Computed values

2H-WSe2 [P63/mmc] (+1.6% biaxial strain in the (0001) plane) was studied in PET-OMAD-S+D3(BJ) (machine-learned potential), where its volume equals 19 Å³ per atom. Measurements on unstrained WSe2 (P63/mmc) find a volume of 20.15 Å³/atom (diffraction).